CaLuYO4 (Pnma) was studied in an estimate of Ce³⁺'s light (PBEsol ΔSCF and a learned potential's force constants, scaled to measurement), where its estimated Ce³⁺ 5d→4f emission energy equals 2.63 eV. NaGdBr4 (P2/c) was studied in an estimate of Ce³⁺'s light (PBEsol ΔSCF and a learned potential's force constants, scaled to measurement), where its estimated Ce³⁺ 5d→4f emission energy equals 3.48 eV. Cs2NaYBr6 (I4/m) was studied in an estimate of Ce³⁺'s light (r²SCAN+U ΔSCF and a learned potential's force constants, scaled to measurement), where its estimated Ce³⁺ 5d→4f emission energy equals 3.38 eV. Within an estimate of Ce³⁺'s light (r²SCAN+U ΔSCF and a learned potential's force constants, scaled to measurement), La12OCl34 (P-1) is found to have an estimated Ce³⁺ 5d→4f emission energy of 3.16 eV. Within an estimate of Ce³⁺'s light (r²SCAN+U ΔSCF and a learned potential's force constants, scaled to measurement), CaSiN2 (I-42d) is found to have an estimated Ce³⁺ 5d→4f emission energy of 2.46 eV. Gd5Sc3O12 (R-3) (site: Gd1) was studied in an estimate of Ce³⁺'s light (PBEsol ΔSCF and a learned potential's force constants, scaled to measurement), where its estimated Ce³⁺ 5d→4f emission energy equals 1.93 eV. RbLuO2 (R-3m) was studied in an estimate of Ce³⁺'s light (PBEsol ΔSCF and a learned potential's force constants, scaled to measurement), where its estimated Ce³⁺ 5d→4f emission energy equals 1.94 eV. CaGd2Al4SiO12 (I41/acd) was studied in an estimate of Ce³⁺'s light (r²SCAN+U ΔSCF and a learned potential's force constants, scaled to measurement), where its estimated Ce³⁺ 5d→4f emission energy equals 2.39 eV.